| compound | symmetry | case | lab value | functional | atomic volume [Å³/atom] |
|---|---|---|---|---|---|
| Sc₂Ge₂S₅ | P3̄m1 | - | - | optB88-vdW | 21.2 |
| Ga3AlAs2Sb2 | Cm | - | - | GGA-PBEsol | 25.6 |
| VWSi4 | C2/m | +3% uniaxial strain along [010] | - | GGA-PBEsol | 13.1 |
| HfZrO₄ | Pmmn | ε_biax = +1.5% in the (001) plane | - | r²SCAN | 11.4 |
| hexagonal close-packed Ta | - | - | Ta (P-421m): volume 18.44 Å³/atom (295 K, diffraction) | revTPSS | 18.2 |
| IrPd₃GeSi₃ | R3 | at p = 4.5 GPa | - | PET-MAD-S 1.6 (machine-learned potential) | 13.9 |
| NaLiBi₂O₆ | R3 | - | - | GGA-PBEsol | 12.6 |
| IrCo₂Si₆ | P3̄m1 | - | - | MACE-MPA-0 (machine-learned potential) | 13.8 |